First-principles data

compound & space group & system & functional & volume per atom [Å³ per atom] & experiment \\
\hline
AlGaP2 & P-4m2 & P-4m2 order with 67% unlike pairs & PBE & 21.1 & - \\
W7Mo & P-4m2 & -1.6% uniaxial strain along [001] & PBE & 16.2 & - \\
ZrRuPb2O6 & I4/m & - & PBEsol & 13.0 & - \\
magnetite (Fe3O4) & Fd-3m & - & PBEsol & 10.1 & volume = 10.57 Å³/atom (diffraction) \\
In3GaTe2Se2 & P3m1 & -3% uniaxial strain along [1-100] & PBE+D3(BJ) & 30.5 & - \\
MoWS3O & Amm2 & - & PBEsol & 15.9 & - \\
alane (AlH3) & R-3c & pressurized to 3 GPa & PBE & 7.8 & AlH3 (Pnnm) at ambient pressure: volume = 9.52 Å³/atom (293 K, diffraction) \\
TaK2SbO6 & Fm-3m & - & r2SCAN & 12.5 & - \\
Al3CuNiCo & Cmcm & pressurized to 3 GPa & PBEsol & 11.9 & - \\
BiMn2CuSe4 & Cm & uniaxial [010] strain of -1% & PBEsol & 23.8 & - \\
PdGeO2 & R-3m & - & PBEsol & 12.0 & - \\
Sm2Mn17C3 & R-3m & - & PBE & 12.2 & - \\
rock salt zinc(II) oxide & Fm-3m & - & LDA & 9.3 & ZnO (P63mc): volume = 11.80 Å³/atom (diffraction) \\
NiPdCoFe & Pmmm & - & PET-OMat-S (machine-learned potential) & 12.3 & - \\
Ge3Sn & P-6m2 & - & PET-OMat-S (machine-learned potential) & 27.0 & - \\
ordered Sn0.5Si0.25Ge0.25O2 & P1 & ε_biax = -1.6% in the (010) plane & r2SCAN & 17.8 & - \\